Computed values

According to PET-OMat-S (machine-learned potential), HfGeO4 [No. 123] has an average volume per atom of 10.3 Å³/atom. As measured, HfGeO4 (I41/a) has a volume of 10.34 Å³/atom (diffraction).